| formula | symmetry | case | functional | remark | result | measured |
|---|---|---|---|---|---|---|
| ScZnTlC2 | P-4m2 | under an applied pressure of 20 GPa | LDA | doubtful | density of states within about 0.2 eV of the Fermi level 0.073 states/eV per atom | - |
| Hf2Si3C3Sn2 | R3m | - | PBEsol | - | density of states within about 0.2 eV of the Fermi level 0.320 states/eV per atom | - |
| Cs2AuBiBr6 | P4/mmm | - | r2SCAN | doubtful | density of states within about 0.2 eV of the Fermi level 0.141 states/eV per atom | - |
| L10 NiPt | - | - | r2SCAN | - | density of states within about 0.2 eV of the Fermi level 0.960 states/eV per atom; mean Fermi velocity 4.352 10⁵ m/s; spin polarisation near the Fermi level -61.03 % | - |
| TaMoB4 | Pmmm | - | PBEsol | - | density of states within about 0.2 eV of the Fermi level 0.388 states/eV per atom | - |
| HfNb2MoN4 | P2/m | (001) in-plane biaxial strain of +3%, no out-of-plane cell relaxation | optB88-vdW | - | density of states within about 0.2 eV of the Fermi level 0.327 states/eV per atom | - |
| Sn3Si | P3m1 | uniaxial [0001] strain of -1.5% | LDA | - | density of states within about 0.2 eV of the Fermi level 0.098 states/eV per atom | - |
| Nb5C2N3 | R-3m | +1.2% biaxial strain in the (0001) plane | PBEsol | - | density of states within about 0.2 eV of the Fermi level 0.438 states/eV per atom; energy relative to the unstrained cell 4.471 meV/atom; mean in-plane stress, positive in tension 5.743 GPa | - |
| Ba2NbSnO6 | P4/mmm | under an applied pressure of 15 GPa | PBE | - | density of states within about 0.2 eV of the Fermi level 0.338 states/eV per atom | - |
| WP2 | C2/m | -2% biaxial strain in the (100) plane | PBEsol | - | density of states within about 0.2 eV of the Fermi level 0.296 states/eV per atom; energy relative to the unstrained cell 15.41 meV/atom; mean in-plane stress, positive in tension -8.598 GPa | - |
| IrNiGeSi | P4mm | - | WC | - | density of states within about 0.2 eV of the Fermi level 0.391 states/eV per atom; mean Fermi velocity 4.806 10⁵ m/s | - |
| Eu2AgCuSb2 | P-6m2 | - | PBE | doubtful | density of states within about 0.2 eV of the Fermi level 0.088 states/eV per atom; spin polarisation near the Fermi level 69.86 % | - |
| Co2OS | P3m1 | - | PBE | - | density of states within about 0.2 eV of the Fermi level 0.856 states/eV per atom; mean Fermi velocity 2.384 10⁵ m/s; spin polarisation near the Fermi level -5.70 %; largest spin moment on one atom 1.775 μB | - |
| Cd5S2Se3 | C2/m | shear strain of +6.75% between the [100] and [010] directions | r2SCAN | doubtful | density of states within about 0.2 eV of the Fermi level 0.030 states/eV per atom | - |
| Ta4MoS10 | - | nanosheet, under an in-plane biaxial strain of +3.2% | LDA | - | density of states within about 0.2 eV of the Fermi level 0.545 states/eV per atom | - |
| KAlRu2O6 | Imm2 | biaxial ε∥ = +0.5%, (001) plane | PBEsol | doubtful: the average over energy may be far from the value at the Fermi level itself, and can even change the other way | density of states within about 0.2 eV of the Fermi level 0.652 states/eV per atom | - |
| MgAl2CGe | P3m1 | +2.4% uniaxial strain along [0001], other dimensions held | r2SCAN | - | density of states within about 0.2 eV of the Fermi level 0.144 states/eV per atom; energy relative to the unstrained cell 3.672 meV/atom; uniaxial stress, positive in tension 3.051 GPa | - |
| MoReS2Se2 | P-6m2 | +1% uniaxial strain along [1-100], other dimensions held | optB88-vdW | - | density of states within about 0.2 eV of the Fermi level 0.415 states/eV per atom | - |
| IrCo2Pt | C2/m | biaxial ε∥ = +1%, (001) plane | PBEsol | - | density of states within about 0.2 eV of the Fermi level 1.274 states/eV per atom; mean Fermi velocity 3.106 10⁵ m/s; spin polarisation near the Fermi level -29.39 %; largest spin moment on one atom 1.768 μB; energy relative to the unstrained cell 3.434 meV/atom; mean in-plane stress, positive in tension 4.340 GPa | - |
| VIrSi2 | Pmc2_1 | biaxial ε∥ = -3%, (001) plane | r2SCAN | - | density of states within about 0.2 eV of the Fermi level 0.449 states/eV per atom; energy relative to the unstrained cell 24.16 meV/atom; mean in-plane stress, positive in tension -9.643 GPa | - |
| In5N2As3 | R3m | ε = +1.6% along [0001], all other strain components zero | PBEsol | - | density of states within about 0.2 eV of the Fermi level 0.164 states/eV per atom; energy relative to the unstrained cell 2.525 meV/atom; uniaxial stress, positive in tension 2.126 GPa | - |
| Ti3Co3Ge2Si | P-6 | - | LDA | - | density of states within about 0.2 eV of the Fermi level 0.771 states/eV per atom | - |
| WNbO4 | Cmmm | lattice fixed to that of WVO4 | PW91 | - | density of states within about 0.2 eV of the Fermi level 0.504 states/eV per atom | - |
| γ′-Ni3Al | - | - | LDA | - | density of states within about 0.2 eV of the Fermi level 0.937 states/eV per atom; mean Fermi velocity 2.349 10⁵ m/s; spin polarisation near the Fermi level -31.36 %; largest spin moment on one atom 0.195 μB | ordered moment = 0.075 μB (cubic Cu3Au type (L1_2), for Ni, magnetisation) |